* Y3ReO8 (space group Cmcm): DFT (PBEsol) volumetric mass density 6.632 g/cc, average nearest-neighbour interatomic distance 2.028 Å, cell length a 8.038 Å, b 11.67 Å, lattice parameter c 6.202 Å, average first-shell bond length around the Y site 2.363 Å
* CsFeS2 (space group Immm), +0.5% uniaxial deformation along [010]: MACE-MPA-0 (machine-learned potential) atomic volume 27 Å^3/atom [lab value: unstrained CsFeS2 (Immm): volume 28.79 Å³/atom (diffraction)]